When InAlAsSb [No. 160] is calculated with DFT (PBE), the cell volume per atom is 29.8 Å³ per atom.

When AgCuCoAl [No. 216] (at 10 GPa) is calculated with DFT (PBEsol), the cell volume per atom is 12.2 Å³ per atom.

When A15 Ta3Au [No. 223] (+1.5% biaxial strain in the (001) plane) is calculated with DFT-LDA, the cell volume per atom is 17.3 Å³ per atom. As measured, unstrained Ta3Au (Pm-3n) has a volume of 17.78 Å³/atom (diffraction).

We ran r2SCAN+D3(BJ) on ordered Sn0.5Ge0.5Se2 [No. 164] (-1% biaxial strain in the (0001) plane) and found that its cell volume per atom is 24.3 Å³ per atom.